According to PBEsol+DMFT, Pd4Ag2Hg (Immm) has a calculated band gap of 0.00 eV.
At the r2SCAN+D3(BJ) level, HgInTeI (P3m1) (ε_biax = +0.8% in the (0001) plane) shows a cell volume per atom of 37.1 A^3/atom.
At the r2SCAN level, beta-magnesium molybdate (C2/m) (ε_[100] = +4.5%, uniaxial) shows a cell volume per atom of 13.6 A^3/atom. Experimentally, unstrained MgMoO4 (C2/m) has a volume of 13.23 Å³/atom (293 K, diffraction).
At the PBEsol+DMFT level, TiReCo4 (F-43m) (in the TiMnCo4 lattice) shows a largest paramagnetic-state d-shell local moment at long times of 0.392 μ_B, a largest unscreened (instantaneous) d-shell local moment of 1.607 μ_B and a quasiparticle mass renormalization of 1.489.
At the PBEsol level, TiRh2Al (Fm-3m) (in the TiCo2Al lattice) shows a bulk modulus B_0 of 392 GPa.
At the PBEsol level, epsilon-iron monosilicide (ε_biax = -3% in the (110) plane) shows a cell volume per atom of 10.3 A^3/atom.
At the LDA level, CsRbSn2O3 (R-3m) (+1.2% shear strain between [1-100] and [0001]) shows a hole eff. mass (directional harmonic avg.) of 0.165 m_0, an elastic strain energy of 0.180 meV per atom and a τ_shear of 0.210 GPa.
According to LDA, Mg6SnAl (P4/mmm) has a bulk modulus B_0 of 52 GPa.